LDA+SOC gives zinc-blende cadmium(II) selenide (F4̄3m, #216) (pressurized to 2 GPa) an average volume per atom of 26.5 Å³/atom. As measured, CdSe (P63mc) at ambient pressure has a volume of 28.05 Å³/atom (diffraction).
r2SCAN predicts that TiNbSi (P3m1) has a DOS within ~0.2 eV of EF of 0.655 states/eV per atom, a ⟨vF⟩ of 4.100 10⁵ m/s, a Hill shear modulus of 34.53 GPa, an isotropic Young's modulus in the Voigt–Reuss–Hill (VRH) scheme of 94.99 GPa, a c11 of 178.0 GPa and a c12 of 78.23 GPa.
PBEsol predicts that ordered Sc₀.₅In₀.₅N (P4/mmm, #123) (remark: without LO-TO splitting) has a highest phonon wavenumber at q = 0 (without LO–TO splitting) of 507 cm⁻¹.
PBEsol gives VNb3N4 (P-6m2) a calculated bandgap of 0.00 eV.
r2SCAN gives caesium auride (CsAu) (Pm3̄m, #221) an effective mass of electrons of 0.24 m_e.
PET-OMAD-S (machine-learned potential) gives InScAl₂N₄ (R3̄m, #166) a heat of formation of -1.08 eV atom⁻¹.
PBE0@PBE predicts that antifluorite dilithium sulfide (Fm3̄m, #225) (uniaxial [111] strain of -3%) has a calculated bandgap of 4.88 eV.
MS2 gives CsCl-type MgRh (Pm3̄m, #221) an average volume per atom of 14.8 Å³/atom. Measurements on it find a volume of 14.88 Å³/atom (diffraction).
PBEsol predicts that germanium carbide (GeC) (R3̄m, #166) (biaxially strained by -1.2% in the (0001) plane) has a Hill shear modulus of 136.8 GPa, an isotropic Young's modulus in the Voigt–Reuss–Hill (VRH) scheme of 327.3 GPa, a c11 of 414.1 GPa, a c12 of 88.30 GPa and a c13 of 43.53 GPa.
MS2 predicts that zinc-blende ZnTe has an effective mass of electrons of 0.10 m_e. In experiments on ZnTe (F-43m), the electron mass is 0.12 m_e (cubic (Td), single crystal).
r2SCAN predicts that trinickel silicide (Ni₃Si) (Pm3̄m, #221) (uniaxial [111] strain of +1.6%) (remark: doubtful) has a DOS within ~0.2 eV of EF of 0.473 states/eV per atom.
SCAN gives silicon(IV) selenide (SiSe₂) (P3₂21, #154) a directionally averaged hole effective mass (harmonic mean) of 1.077 m_e.
PBEsol gives alpha-alane (aluminum trihydride) (pressurized to 4.5 GPa) (remark: without LO-TO splitting) a highest phonon wavenumber at q = 0 (without LO–TO splitting) of 1963 cm⁻¹.
MACE-MPA-0 (machine-learned potential) predicts that NbMo (Cmme, #67) has a bulk modulus B of 252 GPa.
PBEsol gives VIr₃ (Pm3̄m, #221) a DOS within ~0.2 eV of EF of 0.553 states/eV per atom, a ⟨vF⟩ of 4.764 10⁵ m/s, a Hill shear modulus of 239.8 GPa, an isotropic Young's modulus in the Voigt–Reuss–Hill (VRH) scheme of 587.0 GPa, a c11 of 597.0 GPa and a c12 of 233.6 GPa.
PBEsol gives AgPN₂ (I4̄2d, #122) an average volume per atom of 10.9 Å³/atom.
PET-MAD-S 1.6 (machine-learned potential) gives GaAl₂Sb₂As (I4̄m2, #119) an average volume per atom of 27.0 Å³/atom.
PBEsol predicts that platinum (Pt) (Fm3̄m, #225) has a lattice parameter a of 3.918 Å, a mass density of 21.55 g cm⁻³, an average distance from each atom to its closest neighbor of 2.770 Å, a distance from platinum to the closest atom in its first coordination shell of 2.770 Å and a longest Pt bond length in the first coordination shell of 2.770 Å. Measurements on it find a = 3.924 Å (fcc, 298 K) and a density of 21.5 g/cm³ (fc cubic, 293 K).
mBJ gives ceria (CeO2) (Fm-3m) (+2.25% biaxial strain in the (001) plane, other dimensions held) (remark: doubtful) an effective mass of electrons of 4.67 m_e.
r2SCAN gives 3C-metallic silver an average volume per atom of 17.3 Å³/atom. As measured, it has a volume of 17.06 Å³/atom (diffraction).
PET-OMAD-S (machine-learned potential) predicts that aluminium (Al) (Fm3̄m, #225) (biaxially strained by +1% in the (110) plane) has an elastic strain energy of 1.442 meV per atom and an average in-plane normal stress (+ tensile, − compressive) of 1.407 GPa.
PBE predicts that t-zirconium(IV) oxide (uniaxial [110] strain of +3%) has an average volume per atom of 11.7 Å³/atom. In experiments on unstrained ZrO2 (P42/nmc), the volume is 11.16 Å³/atom (diffraction).
LDA predicts that LaNi2Si2 (I4/mmm) has a DOS within ~0.2 eV of EF of 0.790 states/eV per atom.
LDA (VWN) gives LiMgPdSn (F-43m) a DOS within ~0.2 eV of EF of 0.270 states/eV per atom and a ⟨vF⟩ of 9.765 10⁵ m/s.
PBEsol gives cubic cadmium difluoride (pressurized to 5 GPa) a directionally averaged hole effective mass (harmonic mean) of 2.778 m_e, a Hill shear modulus of 35.57 GPa, an isotropic Young's modulus in the Voigt–Reuss–Hill (VRH) scheme of 98.02 GPa, a c11 of 208.3 GPa and a c12 of 96.57 GPa. Experiment gives CdF2 (Fm-3m) at ambient pressure a shear modulus of 33 GPa. Experiment gives CdF2 (cubic, Fm-3m) at ambient pressure a C11 of 184 GPa. Experiment gives CdF2 (fluorite, Fm-3m) at ambient pressure a C12 of 66.2 GPa (single crystal, 295 K).
rigid-ion Morse (force field) predicts that SnGeO4 (I41/a) has an average volume per atom of 10.9 Å³/atom.
PBEsol gives wurtzite boron monophosphide (P6₃mc, #186) (biaxially strained by +1.6% in the (112̄0) plane) a bulk modulus B of 152 GPa. Experiment gives unstrained BP (zinc blende, F-43m) a bulk modulus of 173 GPa (elastic measurements).
HSE06@PBE predicts that moissanite-6H (carborundum) (biaxially strained by +1.6% in the (112̄0) plane) has a calculated direct band gap of 4.084 eV. Experiment gives unstrained SiC (3C, F-43m) a smallest direct gap of 5.8 eV (X5v-X1c critical point transition, assigned with band calculation, reflectivity).
r2SCAN predicts that AlB2-type zirconium boride (P6/mmm, #191) has a lattice parameter a of 3.168 Å, a c of 3.551 Å, a mass density of 6.071 g cm⁻³ and an average distance from each atom to its closest neighbor of 2.069 Å. Experiment gives it a = 3.169, c = 3.532 Å (C32) and a density of 6.11 g/cm³ (theoretical (fully dense)).
PBEsol gives ZnSiO3 (R-3c) a bulk modulus B of 126 GPa. In experiments on ZnSiO3 (clinopyroxene P21/c), the bulk modulus is 68 GPa (high-pressure phase).
HSE06@PBE predicts that wurtzite MgS (P63mc) has a calculated direct band gap of 4.480 eV.
SevenNet-l3i5 (machine-learned potential) predicts that rock-salt magnesium selenide ([110]–[001] shear strain: +3.6%) has an elastic strain energy of 3.113 meV per atom and a σ_shear of 1.334 GPa.